Task: estimate the PET-OMAD-S (machine-learned potential) result for Mg5Cd3S8 (P222) (+0.5% uniaxial strain along [100]).
Answer: volume per atom 23 Å³ per atom

Q: What does GGA-PBE give for orthorhombic O9SeW2 (Cmmm)?
A: The volume per atom is 14 Å³ per atom.

Q: What does GGA-PBEsol give for tetragonal HfO6SnSr2 (P4/mmm) (initial symmetry P4/mmm)?
A: The volume per atom is 14 Å³ per atom.

Task: estimate the GGA-PBEsol result for epsilon-NTa (P-62m).
Answer: volume per atom 11 Å³ per atom
As measured, it has a volume of 11.34 Å³/atom (diffraction).

Q: What does WC give for cubic CaO3Zr (Pm-3m)?
A: The volume per atom is 14 Å³ per atom.
When it is measured, the volume is 12.99 Å³/atom (diffraction).

Task: estimate the rev-vdW-DF2 result for TaMoSe2Te2 (P-6m2).
Answer: volume per atom 23 Å³ per atom

Task: estimate the r²SCAN result for trigonal Cd3MgO6Zn2 (P31m) ([11-20] axis strained uniaxially by +1%).
Answer: volume per atom 14 Å³ per atom

Task: estimate the GGA-PBEsol result for Ba2HfNbO6 (P4/mmm) (at 8 GPa).
Answer: volume per atom 13 Å³ per atom

Task: estimate the PET-OMAD-S (machine-learned potential) result for β-tridymite O2Si (P63/mmc).
Answer: volume per atom 17 Å³ per atom
Experiment gives O2Si (P63/mmc) a volume of 15.23 Å³/atom (diffraction).

Q: What does GFN1-xTB (tight binding) give for orthorhombic Al3AsP2 (Pmn21)?
A: The volume per atom is 21 Å³ per atom.

Task: estimate the GGA-PBE result for monoclinic Ge2HfO8Si (C2).
Answer: volume per atom 18 Å³ per atom

Task: estimate the r²SCAN result for HfZrN2 (P-6m2) (-3% uniaxial strain along [0001]).
Answer: volume per atom 12 Å³ per atom